Calculated properties

formula; space group; system; functional; remark; result; lab value
KAgGeCl₆; F-43m, No. 216; -; HSE06; -; lowest Γ-point phonon frequency excluding acoustic modes (imaginary reported as negative) -83.49 1/cm; -
Be₃MgSeTe₃; R3m, No. 160; under uniaxial strain of -0.8% in the [0001] direction; GFN1-xTB (tight binding); -; lowest Γ-point phonon frequency excluding acoustic modes (imaginary reported as negative) 49.37 1/cm; -
Cd₂HfO₄; C2/m, No. 12; (001) in-plane biaxial strain of +1.5%; PET-MAD-S 1.6 (machine-learned potential); -; lowest Γ-point phonon frequency excluding acoustic modes (imaginary reported as negative) 58.00 1/cm; -
TiNbMoPt; F-43m, No. 216; -; HSE06; -; lowest Γ-point phonon frequency excluding acoustic modes (imaginary reported as negative) 148.5 1/cm; -
LaRu₂SiAs; I4mm, No. 107; -; PBEsol; -; "lowest Γ-point phonon frequency excluding acoustic modes (imaginary reported as negative) 118.4 1/cm; phonon-limited basal-plane resistivity at 300 K 35.39 μΩ cm; ρ_c (phonon-limited, 300 K) 11.83 μΩ cm; EPC constant λ 0.303; average distance an electron travels between collisions at 300 K 7.902 nm"; -
FePt₂Ni; P4/mmm, No. 123; under uniaxial strain of -0.75% in the [001] direction; r²SCAN; -; lowest Γ-point phonon frequency excluding acoustic modes (imaginary reported as negative) 103.8 1/cm; -
Ba₂HfSe₄; I4/mmm, No. 139; (001) in-plane biaxial strain of +1%; PET-OMAD-S+D3(BJ) (machine-learned potential); -; lowest Γ-point phonon frequency excluding acoustic modes (imaginary reported as negative) 27.88 1/cm; -
Ga₃Al₂N₅; I-4m2, No. 119; 2 GPa; PBEsol; -; "lowest Γ-point phonon frequency excluding acoustic modes (imaginary reported as negative) 138.8 1/cm; average lattice thermal conductivity at 300 K 102.3 W/mK; lattice thermal conductivity κ_⊥ (normal to c) at 300 K 122.5 W/mK; κ_l,avg (300 K, no isotope scattering) 111.9 W/mK"; Al0.4Ga0.6N (alloy, P63mc): thermal conductivity 25 W/(m K) (300 K, 0.7 um thick HVPE film on sapphire, 3-omega)
half-Heusler ZrNiGe; -; (001) in-plane biaxial strain of +3%; PET-OMat-S (machine-learned potential); -; "lowest Γ-point phonon frequency excluding acoustic modes (imaginary reported as negative) 182.8 1/cm; average lattice thermal conductivity at 300 K 12.59 W/mK; lattice thermal conductivity κ_⊥ (normal to c) at 300 K 11.87 W/mK; c-axis lattice thermal conductivity at 300 K 14.01 W/mK; κ_l,avg (300 K, no isotope scattering) 14.22 W/mK"; -
PdGa; Pnma, No. 62; at the lattice parameters of PdSn; PET-MAD-S 1.6 (machine-learned potential); -; lowest Γ-point phonon frequency excluding acoustic modes (imaginary reported as negative) 46.35 1/cm; -
YCoAl₅; P4/mmm, No. 123; under uniaxial strain of +2% in the [100] direction; PBEsol; -; lowest Γ-point phonon frequency excluding acoustic modes (imaginary reported as negative) 151.8 1/cm; -
TaPt; Pmma, No. 51; -; PBEsol; -; "lowest Γ-point phonon frequency excluding acoustic modes (imaginary reported as negative) 68.47 1/cm; EPC constant λ 0.421; average distance an electron travels between collisions at 300 K 5.949 nm"; -
CsCaLaI₆; P312, No. 149; -; PET-MAD-S 1.6 (machine-learned potential); -; lowest Γ-point phonon frequency excluding acoustic modes (imaginary reported as negative) 16.29 1/cm; -
NaBiZr2O6; Imm2; -; PBEsol; -; "lowest Γ-point phonon frequency excluding acoustic modes (imaginary reported as negative) -33.75 1/cm; average high-frequency dielectric constant 5.556; long-wavelength index of refraction (isotropic average) 2.357"; -
Mg₄STe₃; Cm, No. 8; +2% (001) biaxial strain, out-of-plane dimension fixed; PBEsol; -; "lowest Γ-point phonon frequency excluding acoustic modes (imaginary reported as negative) 43.52 1/cm; average high-frequency dielectric constant 5.389; long-wavelength index of refraction (isotropic average) 2.321"; -
Y3InO; Pm-3m; -; r²SCAN; -; lowest Γ-point phonon frequency excluding acoustic modes (imaginary reported as negative) 113.5 1/cm; -
Sr2CuO3; Immm; +2.4% biaxial strain in the (001) plane, other dimensions held; HSE06; -; lowest Γ-point phonon frequency excluding acoustic modes (imaginary reported as negative) 107.9 1/cm; -
VFeCoIn; F-43m; -; SevenNet-l3i5 (machine-learned potential); not the ground state; lowest Γ-point phonon frequency excluding acoustic modes (imaginary reported as negative) -60.54 1/cm; -
tetragonal YNbO₄; I4₁/a, No. 88; under uniaxial strain of +0.75% in the [001] direction; PBEsol; -; "lowest Γ-point phonon frequency excluding acoustic modes (imaginary reported as negative) 99.61 1/cm; average high-frequency dielectric constant 4.843; long-wavelength index of refraction (isotropic average) 2.201; birefringence n_∥ − n_⊥ relative to the optic axis -0.063"; -
beta-Y2Si2O7; C2/m; -; PBEsol; -; "lowest Γ-point phonon frequency excluding acoustic modes (imaginary reported as negative) 110.3 1/cm; average lattice thermal conductivity at 300 K 8.172 W/mK; κ_l,avg (300 K, no isotope scattering) 8.182 W/mK"; thermal conductivity 5.4 W/(m K) (295 K)
PbHfO₃; R-3, No. 148; -; r²SCAN; -; lowest Γ-point phonon frequency excluding acoustic modes (imaginary reported as negative) 86.02 1/cm; -
YFeAl₂; Cmcm, No. 63; -; r²SCAN; -; lowest Γ-point phonon frequency excluding acoustic modes (imaginary reported as negative) 107.6 1/cm; -
Co2AlSi; Fm-3m; +1.6% biaxial strain in the (110) plane; HSE06; -; lowest Γ-point phonon frequency excluding acoustic modes (imaginary reported as negative) 237.8 1/cm; -
BaSn2O3; C2/c; +1.5% shear strain between [001] and [010]; PBEsol; -; "lowest Γ-point phonon frequency excluding acoustic modes (imaginary reported as negative) 41.72 1/cm; average high-frequency dielectric constant 6.203; long-wavelength index of refraction (isotropic average) 2.491"; -